First-principles data

We ran PBEsol0 on monoclinic C₃H₆CrN₂O₆ in P2₁/m, monoclinic ((001)-plane biaxial strain: -0.75%) and found that its calculated band gap is 3.60 eV.
When orthorhombic RuRhCo₆ in Pmm2, orthorhombic is calculated with PBEsol+DMFT, the calculated band gap is 0.00 eV.
When unstrained Ru (P63/mmc) is measured, the volume is 13.57 Å³/atom (diffraction). When hcp Ru in P6₃/mmc, hexagonal ((0001)-plane biaxial strain: +1.6%) is calculated with CHGNet 0.3.0 (machine-learned potential), the volume per atom is 14.1 Å3/atom.
We ran optPBE-vdW on MnP-type PdGe and found that its density of states within about 0.2 eV of the Fermi energy is 0.272 states/eV per atom.